Computed values

| Formula | Symmetry | Case | Method | Remark | Result | measured |
|---|---|---|---|---|---|---|
| rhombohedral As4Ga5Sb | R-3m, no. 166 | fixed In5As4Sb cell | MS-B86bl | doubtful | density of states within about 0.2 eV of the Fermi energy 0.426 states/eV per atom | - |
| TiO2 | I41/amd | - | r2SCAN meta-GGA | - | volume 24.3 Å^3/atom | TiO2 (P42/mnm): volume = 10.41 Å³/atom (diffraction) |
| trigonal BIn5P3Sb3 | P3m1, no. 156 | - | DFT (PBEsol) | - | polycrystalline shear modulus in the Voigt-Reuss-Hill approximation 27.33 GPa; isotropic Young's modulus in the Voigt–Reuss–Hill (VRH) scheme 70.69 GPa; c11 94.81 GPa; c12 35.88 GPa; c13 33.16 GPa; c33 121.7 GPa | - |
| NaSrCoH6 | F-43m | - | HSE06 hybrid DFT | - | calculated Eg (direct) 4.483 eV | - |
| orthorhombic titanium orthosilicate | Pmmm, no. 47 | (001) biaxial strain, ε = -2% | DFT (PBEsol) | - | a-axis lattice constant 2.741 angstrom; lattice parameter b 6.135 angstrom; cell parameter along the c axis 6.335 angstrom; mass per unit volume 4.362 g cm⁻³; average nearest-neighbour interatomic distance 1.812 angstrom; shortest Ti nearest-neighbour distance 1.864 angstrom | - |
| Ta4Pd3Au | Pm | - | MS-PBEl | doubtful: it includes the strain energy of another functional's geometry | formation energy from the elements -0.19 eV/atom | - |
| orthorhombic Ni4Pt3Ru | Pmm2, no. 25 | - | MGGAC | - | density of states within about 0.2 eV of the Fermi energy 0.852 states/eV per atom; spin polarisation of the electronic states near the Fermi level -19.36 %; largest local spin magnetic moment μ_spin 0.907 μB | - |
| Sc4CdCu2Zn | R-3m | -0.75% biaxial strain in the (0001) plane | HSE06 hybrid DFT | - | calculated energy gap 0.00 eV | - |
| monoclinic Ni3Si2Zr | C2/m, no. 12 | - | PET-OMat-S (machine-learned potential) | - | volume 13.2 Å^3/atom | - |
| Sr4AuZn3 | Pmm2 | - | AM05 | - | density of states within about 0.2 eV of the Fermi energy 0.777 states/eV per atom | - |
| monoclinic PtS2Se2V | Pm, no. 6 | - | PBEsol+DMFT | - | largest persistent d-electron local moment in the paramagnet 1.045 μB; max. instantaneous d moment 1.966 μB; mass enhancement m*/m 2.640 | - |
| tetragonal GaInN2Ti6 | P4/mmm, no. 123 | - | N12-SX | - | calculated energy gap 0.00 eV | - |
| rhombohedral In4NPSb2 | R3m, no. 160 | (0001) biaxial strain, ε = +3% | DFT-LDA | - | density of states within about 0.2 eV of the Fermi energy 0.127 states/eV per atom; strain energy per atom 13.67 meV atom⁻¹; mean in-plane stress (negative in compression) 2.701 GPa | - |
| cubic Li7Zn | Fm-3m, no. 225 | - | rVV10 | - | calculated energy gap 0.00 eV | - |
| monoclinic Ga2S5Sb2Se | C2, no. 5 | - | r2SCAN meta-GGA | doubtful | hole eff. mass (directional harmonic avg.) 1.084 m_e; transverse acoustic velocity vT in polycrystalline form 1.693 km/s; θD from elastic constants 189.8 K | - |
| SrBaAs | I4/mmm | - | DFT (PBEsol) | - | density of states within about 0.2 eV of the Fermi energy 0.414 states/eV per atom | - |